rhombohedral Be4Ti2N5 (space group R-3m, No. 166) by r²SCAN -> volume 8.0 Å³ per atom
hexagonal Ta2NbN3 (space group P-62m, No. 189) by r²SCAN -> formation energy -1.36 eV per atom
tetragonal CrVAsO6 (space group P42nm, No. 102) by r²SCAN -> formation energy -2.09 eV per atom
tetragonal RbAuF4 (space group I4/mcm, No. 140) by G0W0 from r²SCAN (with r²SCAN's spin-orbit coupling added) -> calculated least direct gap by G0W0 with spin-orbit coupling 6.97 eV, calculated excess of the least direct gap over the band gap by G0W0 with spin-orbit coupling 0.00 eV
tetragonal Mn3Sb2 (space group P42/mcm, No. 132) by r²SCAN+rVV10 -> density 5.55 g/cm³, cohesive energy 3.31 eV/atom
tetragonal RbFeCl4 (space group I-42m, No. 121) by r²SCAN+U -> density 2.31 g/cm³, energy above competing phases -54 meV/atom
cubic TlAsTe2 (space group Fd-3m, No. 227) by r²SCAN+rVV10 -> net magnetic moment 0.00 μB per atom
NaBaI3 (space group Cmcm) by r²SCAN -> volume 40.4 Å³ per atom
BaPb2I6 (space group R-3) by r²SCAN+rVV10 -> formation energy -1.15 eV per atom
tetragonal La2MoO6 (space group I-42m, No. 121) by HSE06 -> formation energy -2.94 eV per atom
trigonal Cd2P2Se6 (space group P-31c, No. 163) by r²SCAN+rVV10 -> volume 24.9 Å³ per atom
NaZnSb (space group P4/nmm) by HSEsol -> net magnetic moment 0.00 μB per atom
Ba3SrTa2O9 (space group P-3m1) by HSE06, on the structure from r²SCAN -> electronic permittivity in HSE06 3.90
Th2SbN2 (space group I4/mmm) by r²SCAN+rVV10 -> calculated band gap 0.00 eV
tetragonal Rb2MnCl5 (space group P4/mmm, No. 123) by PBE+U -> electronic permittivity 2.93, lowest optical vibration at Γ 38 cm⁻¹, highest vibration at Γ, with the longitudinal shift 328 cm⁻¹
rhombohedral SrEuZr2O6 (space group R32, No. 155) by r²SCAN+rVV10 -> net magnetic moment 0.70 μB per atom
orthorhombic CdSO4 (space group Cmcm, No. 63) by an optimally tuned hybrid (PBE-based, with a spin-orbit correction) -> calculated excess of the least direct gap over the band gap, by the optimally tuned hybrid 0.42 eV
brownmillerite Sr2In2O5 (space group Ima2, No. 46) by PBE -> volume 16.1 Å³ per atom [experiment: volume 15.46 Å³/atom (diffraction)]
hexagonal Zr2Ni3Ge (space group P63/mmc, No. 194) by r²SCAN -> calculated band gap 0.00 eV
tetragonal Li2CaSnS4 (space group I-42m, No. 121) by HSE06 -> calculated band gap 3.49 eV
monoclinic K2VCl4F2 (space group C2/m, No. 12) by r²SCAN+rVV10 -> formation energy -2.38 eV per atom
tetragonal CrNbN (space group P4/nmm, No. 129) by LDA -> net magnetic moment 0.00 μB per atom
trigonal Ba3Ni3O8 (space group P-3m1, No. 164) by r²SCAN+U -> formation energy -1.75 eV per atom
orthorhombic SrSO4 (space group Cmcm, No. 63) by HSE06 -> calculated band gap 7.72 eV
LiAlTe3 (space group Cc) by HSE06 -> calculated band gap 1.67 eV
trigonal (H3O)2LiAlF6 (space group P-3m1, No. 164) by r²SCAN+rVV10 -> net magnetic moment 0.00 μB per atom
RhAsP (space group P21/c) by HSE06 -> calculated band gap 0.91 eV
tetragonal LaYPS (space group I41md, No. 109) by r²SCAN -> net magnetic moment 0.00 μB per atom
hexagonal Os6GaB3 (space group P-6m2, No. 187), spin-paired calculation by r²SCAN -> formation energy -0.14 eV per atom
monoclinic CuCoMnF6 (space group Pc, No. 7) by r²SCAN+U -> density 4.49 g/cm³, energy above competing phases 18 meV/atom
orthorhombic LiB2N2 (space group Immm, No. 71) by r²SCAN -> net magnetic moment 0.00 μB per atom
Rb3(OH)3·2H2O (space group Pm) by PBEsol -> density 3.07 g/cm³